{"compound": "Ga6P5As", "space_group": "Pmm2", "system": "neutral P vacancy (site 1 of 3), 24-atom cell", "method": "PBEsol+D3", "remark": "doubtful", "net spin magnetic moment per cell [μB]": 0.387, "largest atomic spin magnetic moment [μB]": 0.085}
{"compound": "Fe6AlInC2", "space_group": "Fm-3m", "method": "AM05", "N(E) within ~0.4 eV of E_F [states/eV per atom]": 1.001, "electron spin polarization in an energy window around E_F [%]": -42.94, "largest atomic spin magnetic moment [μB]": 1.096}
{"compound": "alpha-tin monoselenide", "system": "two-dimensional (2D) nanosheet, 1 ML", "expt.": "bulk SnSe (orthorhombic (GeS-type, Pnma)): smallest direct gap = 1.07 eV (single crystal, 20 K, photoreflectance)", "method": "HSE06@PBE", "calculated lowest direct bandgap [eV]": 1.300}
{"compound": "β-Mn-type Mo3Al2C", "method": "MACE-MPA-0 (machine-learned potential)", "formation enthalpy [eV/atom]": -0.19}
{"compound": "tetragonal boron phosphide", "space_group": "No. 119", "system": "Be substitutional on B, (001)-oriented, in-plane biaxial strain of +1.5%, 1 of 16 sites doped", "method": "r2SCAN meta-GGA", "remark": "doubtful", "substitutional energy [eV]": 1.06}
{"compound": "orthorhombic ScAlN2", "space_group": "No. 59", "method": "PET-OMat-S (machine-learned potential)", "formation enthalpy [eV/atom]": -1.54}
{"compound": "WMoSe4", "space_group": "Pmmn", "system": "sheet, 2 layers", "expt.": "bulk WMoSe4 (alloy, P63/mmc): smallest direct gap = 1.6 eV (80 K, reflectance)", "method": "r²SCAN+D3(BJ)-ATM", "calculated lowest direct bandgap [eV]": 1.528}
{"compound": "ThCr2Si2-type BaNi2As2(100) slab", "system": "8.2 Å thick film", "method": "GGA-PBE", "surface energy [J/m2]": 0.79}
{"compound": "monoclinic BiSbTe3", "space_group": "No. 10", "system": "two-dimensional (2D) nanosheet, 1 ML", "method": "r²SCAN+D4", "VBM depth below vacuum [eV]": 5.24}
{"compound": "face-centered cubic tin", "system": "neutral interstitial O, vs. pure elements, 27 atoms/cell", "method": "GGA-PBE", "remark": "doubtful", "formation energy E_f [eV]": -1.70}
{"compound": "MgZn3S2Se2", "space_group": "P3m1", "system": "(11-20) surface, 9.8 Å film", "method": "GGA-PBEsol", "VBM depth below vacuum [eV]": 5.84}
{"compound": "WC-type molybdenum monocarbide(11-20) slab", "system": "4.4 Å thick film", "method": "GGA-PBE", "N(E) within ~0.2 eV of E_F [states/eV per atom]": 0.672}
{"compound": "trigonal germanium diselenide", "space_group": "No. 164", "system": "Cr substitutional on Ge, 1 out of 9", "method": "r²SCAN+rVV10", "remark": "doubtful", "N(E) within ~0.4 eV of E_F [states/eV per atom]": 0.296, "electron spin polarization in an energy window around E_F [%]": 0.93}
{"compound": "orthorhombic silver indium sulfide(010) slab", "system": "4.1 Å thick film", "method": "SCAN", "VBM depth below vacuum [eV]": 6.19}
{"compound": "tetragonal NaLiAsPN4", "space_group": "No. 82", "system": "O substitutional on N, 1 out of 16", "method": "GGA-PBEsol", "substitutional energy [eV]": -1.71}
{"compound": "γ-yttrium pyrosilicate(010) slab", "system": "5.4 Å thick film", "method": "r2SCAN meta-GGA", "mean NN distance [angstrom]": 1.729, "slab thickness d between the centres of the outermost atoms [angstrom]": 4.176, "shortest interatomic distance d_min [angstrom]": 1.615}